Calculated properties

formula  space group  case  experiment  theory  remark  workfunction [eV]
NiSe₂ (nickel diselenide)  I4₁/amd  (110) surface, 9.7 Å slab  -  r2SCAN  -  5.0
MgAgZn₂  I4̄m2  (100) surface, 4.1 Å slab  -  PBEsol  doubtful  3.8
VRh₃  P6₃/mmc  (0001) surface, 8.5 Å slab  -  r2SCAN+rVV10  -  5.2
LaPdAg₂In₄  R3̄m  (101̄0) surface, 6.7 Å slab  -  PBEsol  -  4.0
CaMg₄Pd₂  P4₂/mnm  (001) surface, 6.6 Å slab  -  PBEsol  -  3.7
YPd2Zn4  P42/mnm  (100) surface, 3.7 Å film  -  TASK  -  3.6
PtPd5  C2/m  (100) surface, 4.5 Å film  -  r2SCAN  -  5.3
Ti₆Ta₂Mo  P3̄  (112̄0) surface, 3.9 Å slab  -  HSE06  -  4.0
CaPd₂InGa  -  (100) surface slab, slab thickness of about 9 Å, surface indexed in the ordered cell  -  rev-vdW-DF2  -  4.0
rock-salt GaTe  Fm-3m  (110) surface, 6.1 Å film  -  PBEsol  -  4.6
Sc₆RuCo  I4/mmm  (100) surface, 6.7 Å slab  -  PBEsol  -  3.5
Cu3Au-type Pd₃Sn  -  (311) surface, 6.0 Å slab  -  r2SCAN  -  4.5
TiPtGe₂  Pmc2₁  (010) surface, 6.4 Å slab  -  PBEsol  -  4.8
MgNb₂Ir₂  P4/mbm  (100) surface, 15.3 Å slab  -  PBEsol  -  4.2
CoAu₃Al₆  P3m1  (112̄0) surface, 6.3 Å slab  -  HSE06  -  4.7
CaCu4Zn2  -  (101) film, about 8 Å thick (on the ordered crystal's own axes)  -  r2SCAN  -  4.4
La₂Ni₂Ga  Cmmm  (100) surface, 9.8 Å slab  -  r2SCAN  -  2.9
W2Cr  I4/mmm  (100) surface, 7.6 Å film  -  PBEsol  -  4.3
Ti₂Ni₃Cu  P3̄m1  (112̄0) surface, 8.3 Å slab  -  r2SCAN  -  4.3
Zr₃In  P6₃/mmc  (101̄0) surface, 10.8 Å slab  -  LDA  -  3.7
Sr₃In₄Ga₂  C2/m  (010) surface, 9.7 Å slab  -  r2SCAN+SOC  -  3.6
Sc₂PtPdGa₄  -  (010) surface slab, slab thickness of about 8 Å, surface indexed in the ordered cell  -  r2SCAN  -  4.4
Ta₅Nb₂  I4/mmm  (001) surface, 11.5 Å slab  -  r2SCAN+SOC  -  3.6
Cs₂RuCl₆ (cesium hexachlororuthenate)  Fm3̄m  (110) surface, 7.2 Å slab  -  AM05  -  5.4
Ru₂CoNiGe₄  Cm  (010) surface, 5.6 Å slab  -  HSE06  -  4.8
wurtzite MnTe  P63mc  (11-20) surface, 8.9 Å film  MnTe (P63mc): work function 4.2 eV (film, UPS)  PBEsol  not the ground state  4.6
LaIrRhAs₂  P4/nmm  (100) surface, 8.6 Å slab  -  r2SCAN+D3(BJ)-ATM+SOC  -  4.0
Ta₃Pt₄  I4/mmm  (110) surface, 9.5 Å slab  -  r2SCAN+SOC  -  4.9
YAsTe  Pnma  (001) surface, 8.0 Å slab  -  LDA  -  5.0
AuAgSn₂  P2₁/m  (001) surface, 21.1 Å slab  -  HSEsol  -  4.2
La₃IrPt  C2/m  (001) surface, 9.4 Å slab  -  HSE06  -  2.6
Y5Bi4Se  I4/m  (110) surface, 20.6 Å film  -  PBEsol  -  3.8